Q: What does SevenNet-0 (machine-learned potential) give for CaScSeS (space group R3m, No. 160)?
A: The G_VRH is 31.75 GPa, the Hill Young's modulus EH is 82.16 GPa, the second-order elastic constant C11 is 108.3 GPa, the second-order elastic constant C12 is 44.25 GPa, the second-order elastic constant C13 is 48.79 GPa and the second-order elastic constant C33 is 97.30 GPa.

In the lab, HgSe (F-43m) shows a volume of 28.15 Å³/atom (diffraction).
Task: estimate the DFT-PBEsol result for wurtzite HgSe (space group P63mc).
Answer: V/N 28.9 Å³ per atom

In experiments on CuSO4 (chalcocyanite, Pnma), the formation enthalpy is -184.36 kcal/mol.
Q: What does DFT (r2SCAN) give for CuSO₄ (space group C2/c, No. 15)?
A: The formation energy is -1.25 eV per atom.

Task: estimate the PET-MAD-S 1.6 (machine-learned potential) result for Hf2Ti2Cu3 (space group P3m1).
Answer: frequency of the lowest Γ-point optical mode (negative values denote imaginary frequencies) 98.99 1/cm

Q: What does SevenNet-l3i5+D3(BJ) (machine-learned potential) give for In₂SbAs (space group P4̄m2, No. 115) (+0.5% strain applied along the [110] axis)?
A: The V/N is 31.8 Å³ per atom.

Q: What does optPBE-vdW give for KCu₄As₃ (space group P4/mmm, No. 123)?
A: The density of states within about 0.2 eV of the Fermi energy is 0.520 states/eV per atom.

Q: What does vdW-DF-cx+U give for Ba₃ScPt₄ (space group P4/mmm, No. 123)?
A: The density of states within about 0.2 eV of the Fermi energy is 0.294 states/eV per atom.

Q: What does r²SCAN+D3(BJ) give for GeCl3 (space group R-3) (remark: doubtful)?
A: The hole effective mass (harmonic mean over directions) is 2.400 mₑ.

Q: What does HSE12s give for Au₂AsSe (space group R3̄m, No. 166)?
A: The V/N is 19.7 Å³ per atom.

Task: estimate the DFT (r2SCAN) result for Ag2ZnSiSe2Te2 (space group C2) (-2% uniaxial strain along [100]).
Answer: longest center-to-vertex distance in the Ag coordination polyhedron 2.759 angstrom and mean transverse normal strain 0.782 %

Task: estimate the DD-r²SCANH result for C14H4S12 (space group P-1).
Answer: calculated smallest direct gap 2.716 eV

Q: What does BLYP give for NaZrPO5 (space group C2/c) (+3.6% biaxial strain in the (001) plane) (remark: doubtful)?
A: The electron band mass is 1.57 mₑ.

Q: What does DFT (r2SCAN) give for Co3Ga2Al (space group I4/mmm) (I4/mmm order with 67% unlike pairs)?
A: The V/N is 11.4 Å³ per atom.

Experimentally, unstrained BaZrO3 (Pm-3m) has a volume of 14.73 Å³/atom (diffraction).
Task: estimate the vdW-DF-C09 result for cubic BaZrO₃ ((110) biaxial strain, ε = -3%).
Answer: V/N 14.1 Å³ per atom

Task: estimate the PET-OMAD-S (machine-learned potential) result for PbS (space group Amm2, No. 38) ((001) biaxial strain, ε = +1%) (remark: doubtful: it relaxed to a cell whose proportions differ from the given one's by over 8%).
Answer: strain energy per atom 0.483 meV atom⁻¹ and average in-plane stress (tensile positive) 0.264 GPa

Q: What does DFT-PBEsol give for MgInSnPb (space group P4mm, No. 99)?
A: The ρ is 7.459 g/cm^3, the average nearest-neighbor distance is 3.219 angstrom, the cell parameter a is 3.354 angstrom, the cell parameter along the c axis is 9.201 angstrom and the average distance from the Pb site to its 12 nearest neighbors is 3.357 angstrom.

Task: estimate the DFT (r2SCAN) result for SmSF (space group R-3m) (remark: doubtful: the run may have ended in a false, metastable or unconverged electronic or spin state).
Answer: density of states within about 0.2 eV of the Fermi energy 1.963 states/eV per atom and near-EF spin polarization 99.99 %

Q: What does hybrid DFT (HSE06) give for ScRhSnAl₄ (space group P4/mmm, No. 123) ((100) biaxial strain, ε = +1%)?
A: The calculated band-gap energy is 0.00 eV.

Experiment gives Hf3S5Se (alloy, P-3m1) a band gap of 1.73 eV (300 K, optical absorption edge).
Task: estimate the r²SCAN+rVV10 result for Hf₃S₅Se (space group R3, No. 146).
Answer: calculated smallest direct gap 1.777 eV

Task: estimate the WC result for K₂Au (space group P6/mmm, No. 191).
Answer: V/N 32.1 Å³ per atom

Q: What does PBEsol+DMFT give for Co₃NiAl₄ (space group Im3̄m, No. 229)?
A: The largest paramagnetic-state d-shell local moment at long times is 0.239 μB, the largest equal-time local magnetic moment of any d shell is 1.326 μB and the mass enhancement m*/m is 1.478.

Q: What does DFT-PBEsol give for YGaCO (space group R3̄m, No. 166)?
A: The electron band mass is 0.53 mₑ.

Q: What does DFT (r2SCAN) give for MnRhAgSn (space group F-43m)?
A: The ρ is 9.635 g/cm^3, the average nearest-neighbor distance is 2.781 angstrom, the cell parameter a is 6.423 angstrom and the average distance from the Mn site to its 8 nearest neighbors is 2.781 angstrom.

Task: estimate the vdW-DF2 result for Pd₆NiAg (space group P4/mmm, No. 123) (+1% strain applied along the [001] axis) (remark: doubtful).
Answer: total magnetic moment per atom 0.16 μ_B/atom

Task: estimate the BEEF-vdW result for NiSn2 (space group I4/mcm).
Answer: density of states within about 0.2 eV of the Fermi energy 0.459 states/eV per atom

Q: What does DFT (r2SCAN) give for TmAgSe₂ (space group P4̄2₁m, No. 113)?
A: The V/N is 24.2 Å³ per atom.

Q: What does MACE-MPA-0 (machine-learned potential) give for K₃Na₂AuO₂Te (space group P4̄m2, No. 115) (+2% (001) biaxial strain, out-of-plane dimension fixed)?
A: The strain energy per atom is 3.490 meV atom⁻¹ and the average in-plane stress (tensile positive) is 0.946 GPa.

Task: estimate the DFT-PBEsol result for an ultrathin sheet of InCl₃ (remark: doubtful: two programs disagree under PBEsol).
Answer: hole effective mass (harmonic mean over directions) 1.986 mₑ

Q: What does SevenNet-0 (machine-learned potential) give for Ca2TaIr4Si3 (space group P-4m2)?
A: The frequency of the lowest Γ-point optical mode (negative values denote imaginary frequencies) is 47.66 1/cm.

Q: What does DFT (LDA) give for In₅P₂As₂Sb (space group C2, No. 5) (remark: doubtful: it includes the strain energy of another functional's geometry)?
A: The formation energy is -0.17 eV per atom.

Q: What does DFT (LDA) give for skippenite (Bi₂Se₂Te) (space group R3̄m, No. 166) (+2.4% strain applied along the [0001] axis)?
A: The energy at which optical absorption first reaches 10 per micrometre is 1.236 eV, the R at 589 nm is 60.82 %, the refractive index at 589 nm is 5.436, the imaginary refractive index (589 nm) is 3.752, the refractive index at 193 nm is 1.012 and the imaginary refractive index (193 nm) is 1.194.

Q: What does GW (G₀W₀@r²SCAN) give for K₂TaNbO₆ (space group P4/mmm, No. 123)?
A: The calculated smallest direct gap is 3.177 eV.